compound; symmetry; case; theory; remark; result; measured
B-diniobium pentoxide; -; -; MACE-MPA-0 (machine-learned potential); -; atomic volume 12.8 Å^3/atom; volume = 11.91 Å³/atom (diffraction)
wurtzite gallium mononitride; -; at 4 GPa; GFN1-xTB (tight binding); -; atomic volume 12.5 Å^3/atom; GaN (P63mc) at ambient pressure: volume = 11.52 Å³/atom (diffraction)
Sn5Zn3S7Se; P3m1; -; PBE; -; "density 3.826 g cm⁻³; average nearest-neighbor distance 2.528 Å; unit-cell parameter a 3.872 Å; c lattice constant 36.55 Å; average Sn-site bond length (4 nearest neighbors) 2.972 Å"; -
KBiZr2O6; P4/mmm; -; CHGNet 0.3.0 (machine-learned potential); without LO-TO splitting; highest phonon wavenumber at q = 0 (without LO–TO splitting) 715 cm⁻¹; -
Sr2TiNbO6; P4/mmm; -3% biaxial strain in the (001) plane; vdW-DF-cx; -; DOS near E_F (about ±0.2 eV) 0.192 states/eV per atom; -
Y2Si2O7 (YPS); P2_1/m; -; r2SCAN+rVV10; -; Debye temperature from elastic constants 558.0 K; -
SiGe; P1; at 5 GPa; Tersoff (force field); doubtful: it relaxed to a cell whose proportions differ from the given one's by over 8%; atomic volume 18.4 Å^3/atom; -
Ga2AlP2As; P3m1; -3.6% biaxial strain in the (0001) plane; GFN1-xTB (tight binding); -; atomic volume 21.2 Å^3/atom; -